[r²SCAN+rVV10 shifted to the HSE06 gap] letovicite (N3H13S2O8): refractive index n (λ → ∞) = 1.55, electronic contribution to the dielectric constant = 2.39, index of refraction n for 589 nm light = 1.56, zero-frequency electronic birefringence Δn(0) = 0.035, birefringence Δn at 589 nm = 0.036, Abbe coefficient = 87 [measured: refractive index 1.526 (letovicite, single crystal, at 589 nm, single listed index)]
[r²SCAN shifted to the HSE06 gap] Ag2In2GeS6 (space group Cc, no. 9): refractive index n (λ → ∞) = 2.41, electronic contribution to the dielectric constant = 5.82, index of refraction n for 589 nm light = 2.60, zero-frequency electronic birefringence Δn(0) = 0.034, birefringence Δn at 589 nm = 0.047, energy at which direct absorption first reaches 1 per micrometre = 2.31 eV
[r²SCAN shifted to the HSE06 gap] CaSc2ZrO6 (space group R3, no. 146): refractive index n (λ → ∞) = 1.97, electronic contribution to the dielectric constant = 3.86, index of refraction n for 589 nm light = 2.00, zero-frequency electronic birefringence Δn(0) = 0.053, birefringence Δn at 589 nm = 0.057, Abbe coefficient = 41
[r²SCAN+rVV10 shifted to the HSE06 gap] TlPuSn2Br8 (space group P2/m): refractive index n (λ → ∞) = 2.04, electronic contribution to the dielectric constant = 4.15, index of refraction n for 589 nm light = 2.11, zero-frequency electronic birefringence Δn(0) = 0.043, birefringence Δn at 589 nm = 0.053, energy at which direct absorption first reaches 1 per micrometre = 3.36 eV
[r²SCAN+rVV10 shifted to the HSE06 gap] CsCdPuTe3 (space group Cmcm, no. 63): refractive index n (λ → ∞) = 2.42, electronic contribution to the dielectric constant = 5.86, index of refraction n for 589 nm light = 2.68, zero-frequency electronic birefringence Δn(0) = 0.164, birefringence Δn at 589 nm = 0.341, energy at which direct absorption first reaches 1 per micrometre = 2.29 eV
[r²SCAN shifted to the HSE06 gap] K2ZrTeO6 (space group Fm-3m): refractive index n (λ → ∞) = 1.91, electronic contribution to the dielectric constant = 3.65, index of refraction n for 589 nm light = 1.94, Abbe coefficient = 39, energy at which direct absorption first reaches 1 per micrometre = 5.39 eV, theoretical offset of the absorption onset above the band gap = 1.24 eV
[r²SCAN+rVV10 shifted to the HSE06 gap] Rb2AgAsS4 (space group P-1, no. 2): refractive index n (λ → ∞) = 2.12, electronic contribution to the dielectric constant = 4.50, index of refraction n for 589 nm light = 2.24, zero-frequency electronic birefringence Δn(0) = 0.080, birefringence Δn at 589 nm = 0.114, energy at which direct absorption first reaches 1 per micrometre = 2.83 eV
[r²SCAN+U+rVV10 shifted to the HSE06 gap] LiMnIn2Br5 (space group Cmc21, no. 36): refractive index n (λ → ∞) = 2.19, electronic contribution to the dielectric constant = 4.79, index of refraction n for 589 nm light = 2.34, zero-frequency electronic birefringence Δn(0) = 0.051, birefringence Δn at 589 nm = 0.103, energy at which direct absorption first reaches 1 per micrometre = 2.69 eV
[r²SCAN shifted to the HSE06 gap] pyrite-type tin(IV) oxide: refractive index n (λ → ∞) = 2.07, electronic contribution to the dielectric constant = 4.28, index of refraction n for 589 nm light = 2.14, energy at which direct absorption first reaches 1 per micrometre = 2.69 eV, theoretical offset of the absorption onset above the band gap = 0.12 eV, energy at which direct absorption first reaches 10 per micrometre = 4.73 eV [measured: SnO2 (P42/mnm): refractive index 2.09 (at 589 nm); SnO2 (rutile, P42/mnm): electronic permittivity 3.92 (low temperature)]
[r²SCAN shifted to the HSE06 gap] Cs2Zn2O3 (space group C2/m, no. 12): refractive index n (λ → ∞) = 1.89, electronic contribution to the dielectric constant = 3.58, index of refraction n for 589 nm light = 1.94, zero-frequency electronic birefringence Δn(0) = 0.050, birefringence Δn at 589 nm = 0.062, Abbe coefficient = 22
[r²SCAN+rVV10 shifted to the HSE06 gap] K4CuP2S8 (space group P-1, no. 2): refractive index n (λ → ∞) = 2.04, electronic contribution to the dielectric constant = 4.18, index of refraction n for 589 nm light = 2.03, zero-frequency electronic birefringence Δn(0) = 0.177, birefringence Δn at 589 nm = 0.402, energy at which direct absorption first reaches 1 per micrometre = 1.96 eV
[r²SCAN+rVV10 shifted to the HSE06 gap] NaBaLaCl6 (space group P-31c, no. 163): refractive index n (λ → ∞) = 1.64, electronic contribution to the dielectric constant = 2.68, index of refraction n for 589 nm light = 1.66, zero-frequency electronic birefringence Δn(0) = 0.013, birefringence Δn at 589 nm = 0.014, Abbe coefficient = 46
[r²SCAN+U shifted to the HSE06 gap] Cs2UBr4F2 (space group C2/m, no. 12): refractive index n (λ → ∞) = 1.68, electronic contribution to the dielectric constant = 2.84, index of refraction n for 589 nm light = 1.71, zero-frequency electronic birefringence Δn(0) = 0.093, birefringence Δn at 589 nm = 0.105, Abbe coefficient = 38
[r²SCAN+rVV10 shifted to the HSE06 gap] C4H4IN3 (space group Cmce, no. 64): refractive index n (λ → ∞) = 1.89, electronic contribution to the dielectric constant = 3.59, index of refraction n for 589 nm light = 1.95, zero-frequency electronic birefringence Δn(0) = 0.102, birefringence Δn at 589 nm = 0.113, Abbe coefficient = 19
[r²SCAN+rVV10 shifted to the HSE06 gap] Cs4PCl (space group R-3m, no. 166): refractive index n (λ → ∞) = 2.44, electronic contribution to the dielectric constant = 5.94, index of refraction n for 589 nm light = 1.51, zero-frequency electronic birefringence Δn(0) = 0.560, birefringence Δn at 589 nm = 0.490, energy at which direct absorption first reaches 1 per micrometre = 0.95 eV
[r²SCAN+rVV10 shifted to the HSE06 gap] NH4B6PO10(OH)4·H2O (space group P-1, no. 2): refractive index n (λ → ∞) = 1.51, electronic contribution to the dielectric constant = 2.27, index of refraction n for 589 nm light = 1.51, zero-frequency electronic birefringence Δn(0) = 0.084, birefringence Δn at 589 nm = 0.086, Abbe coefficient = 94
[r²SCAN+rVV10 shifted to the HSE06 gap] tolbachite (copper dichloride) (space group C2/m, no. 12): refractive index n (λ → ∞) = 2.05, electronic contribution to the dielectric constant = 4.19, index of refraction n for 589 nm light = 2.20, zero-frequency electronic birefringence Δn(0) = 0.571, birefringence Δn at 589 nm = 0.815, Abbe coefficient = 6.0
[r²SCAN shifted to the HSE06 gap] ordered Ga0.5Al0.5N (space group Pmc21, no. 26): refractive index n (λ → ∞) = 2.10, electronic contribution to the dielectric constant = 4.43, index of refraction n for 589 nm light = 2.15, zero-frequency electronic birefringence Δn(0) = 0.031, birefringence Δn at 589 nm = 0.034, Abbe coefficient = 35 [measured: Ga0.5Al0.5N (alloy, P63mc): electronic permittivity 4.4 (film, in the basal plane, infrared ellipsometry)]
[r²SCAN+U shifted to the HSE06 gap] Tl2AgUBr8 (space group P2/m, no. 10): refractive index n (λ → ∞) = 2.02, electronic contribution to the dielectric constant = 4.07, index of refraction n for 589 nm light = 2.13, zero-frequency electronic birefringence Δn(0) = 0.130, birefringence Δn at 589 nm = 0.157, energy at which direct absorption first reaches 1 per micrometre = 1.82 eV
[r²SCAN shifted to the HSE06 gap] MgPtIrO6 (space group P-31c, no. 163): refractive index n (λ → ∞) = 3.21, electronic contribution to the dielectric constant = 10.3, index of refraction n for 589 nm light = 2.24, zero-frequency electronic birefringence Δn(0) = 0.269, birefringence Δn at 589 nm = 1.123, energy at which direct absorption first reaches 1 per micrometre = 1.29 eV
[r²SCAN shifted to the HSE06 gap] CdP2O6 (space group P212121): refractive index n (λ → ∞) = 1.63, electronic contribution to the dielectric constant = 2.65, index of refraction n for 589 nm light = 1.64, zero-frequency electronic birefringence Δn(0) = 0.017, birefringence Δn at 589 nm = 0.018, Abbe coefficient = 70
[r²SCAN+rVV10 shifted to the HSE06 gap] C22H12S4 (space group C2/c): refractive index n (λ → ∞) = 2.24, electronic contribution to the dielectric constant = 5.02, index of refraction n for 589 nm light = 3.13, zero-frequency electronic birefringence Δn(0) = 1.033, birefringence Δn at 589 nm = 2.736, energy at which direct absorption first reaches 1 per micrometre = 2.18 eV
[r²SCAN+rVV10 shifted to the HSE06 gap] TlGeF3 (space group P21/m, no. 11): refractive index n (λ → ∞) = 1.82, electronic contribution to the dielectric constant = 3.32, index of refraction n for 589 nm light = 1.87, zero-frequency electronic birefringence Δn(0) = 0.070, birefringence Δn at 589 nm = 0.095, Abbe coefficient = 22
[r²SCAN shifted to the HSE06 gap] Pu3O8 (space group Cmcm, no. 63): refractive index n (λ → ∞) = 2.69, electronic contribution to the dielectric constant = 7.24, index of refraction n for 589 nm light = 3.05, zero-frequency electronic birefringence Δn(0) = 0.726, birefringence Δn at 589 nm = 1.582, energy at which direct absorption first reaches 1 per micrometre = 1.52 eV